Simulation summary

Compound, Space group, System, Functional, Remark, Volume [Å³ per atom], experiment
La5AgS8, I-4, -0.8% biaxial strain in the (100) plane, PBEsol, -, 22.4, -
Ru6CuRhAl16, C2/m, +2% biaxial strain in the (001) plane, PBEsol, -, 14.1, -
LaPd2Sb, Fm-3m, -, MACE-MPA-0 (machine-learned potential), -, 21.7, -
TiCu6Al5, Cmmm, -, PET-MAD-S 1.6 (machine-learned potential), doubtful: it relaxed to a cell whose proportions differ from the given one's by over 8%, 13.2, -
C10H10O4S2, P-1, at 4 GPa, r2SCAN+D3(BJ), -, 8.3, "C10H10O4S2 (P-1) at ambient pressure: volume = 10.29 Å³/atom (296 K, diffraction)"
NiCo2CuSn2, Immm, -, PET-OMat-S (machine-learned potential), -, 14.6, -
La5SbBi4, I4/m, -1% uniaxial strain along [001], PBEsol, -, 34.6, -
molybdenum(VI) sulfide, Pbcn, -, PBEsol, -, 23.5, -